DFT results

| compound | space group | functional | result | experiment |
|---|---|---|---|---|
| NaMn2As2 | I4/mmm | r2SCAN | largest local moment 3.73 μ_B; saturation magnetisation μ_0M_s 0.00 T; abs(P(EF)) 0.0 %; min(E_non-FM) − EFM -309.3 meV per magnetic atom | - |
| MnSiF6 | R-3 | HSE06 | calculated direct gap Eg^dir 6.87 eV; mass density 3.16 g/cm³ | - |
| CdAl2Se4 | Fd-3m | r2SCAN+rVV10 | E_form -0.9 eV/atom | - |
| NiRhF6 | R-3 | r2SCAN | compression modulus 47 GPa | - |
| Pd3HgSn8 | Pm-3m | r2SCAN | atomic volume 24 Å³/atom | - |
| hexagonal CdTe | - | PBE | atomic volume 36 Å³/atom | CdTe (F-43m): volume = 34.01 Å³/atom (diffraction) |
| RaCrF6 | R-3m | r2SCAN+rVV10 | atomic volume 14 Å³/atom | - |
| SrWO4 | I4_1/amd | r2SCAN | E_form -2.8 eV/atom | SrWO4 (I41/a): formation enthalpy = -1639 kJ/mol (298 K, Barin's thermochemical tables) |